Ti3Ru5 [Cmmm] | MACE-MPA-0 (machine-learned potential) | heat of formation -0.45 eV/atom
Cs$_{3}$O$_{4}$Re [No. 44] | MACE-MPA-0+D3(BJ) (machine-learned potential) | volume 24.8 Å^3/atom
Pb₂HfNbO₆ (lead hafnium niobium oxide) [Fm-3m] | r2SCAN | volume 13.7 Å^3/atom
Hg$_{2}$InLiS$_{4}$ [No. 31] | r2SCAN | volume 24.4 Å^3/atom
CdSSe$_{5}$Zn$_{5}$ [No. 156], uniaxial strain ∥ [11$\bar{2}$0]: -0.8% | r2SCAN0 | calculated bandgap energy 3.29 eV
Hf$_{2}$N$_{4}$VZr [No. 47] | r2SCAN+rVV10 (remark: doubtful: it includes the strain energy of another functional's geometry) | heat of formation -1.90 eV/atom
Cu$_{2}$Sn$_{2}$Y [No. 129] | HSE06 | volume 20.5 Å^3/atom
AlCu$_{5}$Ir [No. 160] | EV93 (remark: doubtful) | electronic density of states near the Fermi level (within about 0.2 eV) 0.448 states/eV per atom
MoW$_{6}$ [No. 12], under 3 GPa | WC | electronic density of states near the Fermi level (within about 0.2 eV) 0.488 states/eV per atom
CrO$_{6}$S [No. 123] | CHGNet 0.3.0 (machine-learned potential) | bulk modulus B$_{0}$ 106 GPa
CCu$_{3}$S$_{4}$ [No. 121] | BEEF-vdW | volume 16.1 Å^3/atom
SeTeZr [No. 1] | rev-vdW-DF2 | heat of formation -1.12 eV/atom
Sr2HgAsSb [Cmc21], -0.5% biaxial strain in the (001) plane | PBEsol | strain-induced change in total energy 0.477 meV per atom | average in-plane normal stress (+ tensile, − compressive) -0.430 GPa
C$_{26}$H$_{10}$F$_{4}$S$_{4}$ [No. 14], under 2 GPa | RS-DDH | calculated bandgap energy 3.15 eV
Al$_{3}$In$_{2}$Sb$_{7}$Sc$_{2}$ [No. 8] | TASK | electronic density of states near the Fermi level (within about 0.4 eV) 0.358 states/eV per atom
Cu2HfTe3 [Imm2] | r2SCAN | volume 28.5 Å^3/atom; vs expt.: Cu2HfTe3 (C2/m): volume 24.42 Å³/atom (diffraction)
Sb$_{3}$Te$_{4}$ [No. 176] | r2SCAN+SOC (remark: doubtful: it includes the strain energy of another functional's geometry) | heat of formation 0.06 eV/atom
Ag$_{2}$CdGeSeTe$_{3}$ [No. 8] | PBEsol | arithmetic mean of the Voigt and Reuss shear moduli 14.37 GPa | E$_{VRH}$ 39.11 GPa | ν$_{H}$ 0.361 | polycrystalline longitudinal sound velocity 3.311 km/s | speed of sound (shear waves, polycrystal) 1.545 km/s | elastic-constant Debye temperature T$_{D}$ 167.2 K
Zr2CoNi3Ge3 [Amm2], +1% biaxial strain in the (001) plane | PBEsol | volume 14.1 Å^3/atom
Hf$_{3}$N$_{6}$VZr$_{2}$ [No. 156], (0001) in-plane biaxial strain of -1% | PBEsol | calculated bandgap energy 0.00 eV
C$_{4}$H$_{8}$N$_{2}$S$_{2}$ [No. 15] | PBEsol+D3(BJ) | electron effective mass m* 1.12 mₑ
Be$_{2}$S$_{4}$Se$_{3}$Zn$_{5}$ [No. 160] | r2SCAN-L | calculated bandgap energy 2.29 eV
Ru$_{6}$Ti$_{5}$W [No. 65] | r2SCAN | bulk modulus B$_{0}$ 244 GPa
Na2AlScTe4 [P2/m] | PET-OMat-S (machine-learned potential) | bulk modulus B$_{0}$ 33 GPa